DFT results

Task: estimate the GGA-PBE result for rhombohedral GaIn₃SbP₃ (R3m) (-0.5% biaxial strain parallel to (0001)).
Answer: lowest Γ-point phonon frequency excluding acoustic modes (imaginary reported as negative) 54.69 1/cm

Task: estimate the r2SCAN+D3(BJ) result for monoclinic BiCl (C2/m).
Answer: direction-averaged hole mass m_h (harmonic mean) 0.321 m₀

Q: What does PBE+D3 give for rhombohedral CsICl₂ (R3̄m) (under +3% shear between [0001] and [11̄00])?
A: The strain energy is 0.662 meV per atom and the shearing stress (τ) is 0.186 GPa.

Task: estimate the SCAN result for orthorhombic PdPtSi₂ (Pmn2₁) (+0.8% biaxial strain parallel to (100)).
Answer: density of states N(E) averaged over approximately E_F ± 0.2 eV 0.228 states/eV per atom

Q: What does r²SCAN give for cubic Pt (Fm3̄m)?
A: The average volume per atom is 15.3 Å3/atom.
When Pt (Fm-3m) is measured, the volume is 15.09 Å³/atom (diffraction).

Task: estimate the r2SCAN+D3(BJ) result for 2H-SnS₂ (P3̄m1) (+2% biaxial strain parallel to (0001)).
Answer: average volume per atom 23.5 Å3/atom

Task: estimate the GGA-PBEsol result for tetragonal ZnCdMg₂O₄ (P4/mmm) (-3% biaxial strain parallel to (001)).
Answer: lowest Γ-point phonon frequency excluding acoustic modes (imaginary reported as negative) -67.32 1/cm

Task: estimate the LDA result for MnI2 (C2/m) (-0.8% uniaxial strain along [010]).
Answer: average volume per atom 30.8 Å3/atom

Q: What does SevenNet-l3i5+D3(BJ) (machine-learned potential) give for rhombohedral NbTaLiAgO₆ (R3)?
A: The G_H is 23.89 GPa, the Hill-averaged Young's modulus is 65.54 GPa, the elastic modulus C11 is 201.2 GPa, the elastic modulus C12 is 125.2 GPa, the elastic modulus C13 is 38.25 GPa and the elastic modulus C33 is 83.34 GPa.

Task: estimate the GFN1-xTB (tight binding) result for Al3P2As (P3m1) (+1% uniaxial strain along [0001]).
Answer: average volume per atom 21.6 Å3/atom

Task: estimate the GGA-PBEsol result for tetragonal ordered Hf₀.₅Zr₀.₅O₂ (P4̄m2) (+4.5% biaxial strain parallel to (001)) (remark: without LO-TO splitting).
Answer: highest-frequency Γ mode without LO–TO splitting 624 1/cm

Task: estimate the LDA result for orthorhombic NbZrHf₂O₈ (Pmm2) (+0.75% axial strain in the [100] direction) (remark: doubtful).
Answer: density of states N(E) averaged over approximately E_F ± 0.4 eV 0.257 states/eV per atom

Task: estimate the MACE-MPA-0 (machine-learned potential) result for trigonal AlIn₂As₂Sb (P3m1) (remark: without LO-TO splitting).
Answer: highest-frequency Γ mode without LO–TO splitting 317 1/cm

Task: estimate the PET-OMat-S (machine-learned potential) result for hexagonal Co₄YB (P6/mmm).
Answer: formation energy per atom -0.29 eV per atom

Q: What does WC give for Co4GeSn (P-6m2) (at 7.5 GPa)?
A: The density of states N(E) averaged over approximately E_F ± 0.2 eV is 1.198 states/eV per atom.

Q: What does PBE+D3(BJ) give for trigonal Al₃B₅N₈ (P3m1) (under 2 GPa)?
A: The lattice constant a is 2.610 Å, the c-axis length is 25.14 Å, the ρ_calc is 2.767 g/cm^3, the average nearest-neighbor distance is 1.632 Å, the min. N–1NN distance is 1.507 Å and the maximum first-shell bond length around nitrogen is 2.007 Å.

Q: What does GGA-PBEsol give for orthorhombic VCoAs₂ (Pmn2₁)?
A: The formation energy per atom is -0.39 eV per atom.

Q: What does GGA-PBE give for Tl2ClBr (P4/mmm)?
A: The formation energy per atom is -0.95 eV per atom.

Q: What does GGA-PBE give for SmRuSi (P4/nmm)?
A: The density of states N(E) averaged over approximately E_F ± 0.2 eV is 2.663 states/eV per atom, the spin polarisation of the electronic states near the Fermi level is 86.77 % and the maximum local spin moment is 5.498 μB.

Q: What does RPBE give for tetragonal ordered Ga₀.₅Al₀.₅P (P4̄m2) (constrained to the InAlP₂ lattice)?
A: The electron effective mass is 0.11 m₀.

Q: What does GGA-PBEsol give for tetragonal TiScLa₂O₆ (P4/mmm) (under 6 GPa)?
A: The density of states N(E) averaged over approximately E_F ± 0.2 eV is 0.458 states/eV per atom.

Task: estimate the GGA-PBE result for BaMnPBi (I4/mmm) (-3% uniaxial strain along [001]) (remark: not the ground state).
Answer: density of states N(E) averaged over approximately E_F ± 0.2 eV 0.688 states/eV per atom, spin polarisation of the electronic states near the Fermi level -17.66 %, maximum local spin moment 3.390 μB, strain energy 4.993 meV per atom and axial stress under uniaxial loading (tensile positive) -1.751 GPa

Q: What does PET-OMat-S (machine-learned potential) give for monoclinic Sn₄Ni₃Co₃S₄ (Cm) (-0.8% biaxial strain parallel to (001))?
A: The average volume per atom is 16.0 Å3/atom.

Task: estimate the GGA-PBEsol result for In2GeSiO7 (Cm) (-3% uniaxial strain along [100]).
Answer: axial stress under uniaxial loading (tensile positive) -3.223 GPa

Q: What does GGA-PBEsol give for AgMoO3 (Pm-3m)?
A: The average volume per atom is 11.6 Å3/atom.

Q: What does PET-OMat-S (machine-learned potential) give for monoclinic FeNaO₂ (C2/m) (+1.5% biaxial strain parallel to (001))?
A: The average volume per atom is 11.2 Å3/atom.
Experimentally, unstrained FeNaO2 (Pna21) has a volume of 13.60 Å³/atom (diffraction).

Task: estimate the SCAN result for tetragonal TiHf₂Sr₃O₉ (P4/mmm).
Answer: electron effective mass 0.73 m₀

Q: What does AM05 give for tetragonal MoTaC₂ (P4/mmm)?
A: The density of states N(E) averaged over approximately E_F ± 0.2 eV is 0.442 states/eV per atom, the average v_F is 7.130 10⁵ m/s, the G_H is 209.2 GPa, the Hill-averaged Young's modulus is 524.5 GPa, the elastic modulus C11 is 626.0 GPa and the elastic modulus C12 is 307.9 GPa.

Task: estimate the GGA-PBE result for trigonal Cr₂NbCN₂ (P3m1).
Answer: average volume per atom 9.2 Å3/atom

Task: estimate the PET-OMat-S (machine-learned potential) result for monoclinic InSc₃Y₂As₆ (Cm).
Answer: average volume per atom 22.7 Å3/atom

Q: What does GW (G₀W₀@PBE) give for 2H-SiC (-1.5% axial strain in the [112̄0] direction)?
A: The calculated direct band gap is 5.033 eV.
In the lab, unstrained SiC (cubic, F-43m) shows a smallest direct gap of 6.0 eV (300 K).

Q: What does MACE-MPA-0 (machine-learned potential) give for SrPbTiSnO6 (P42/mmc)?
A: The bulk modulus B is 156 GPa.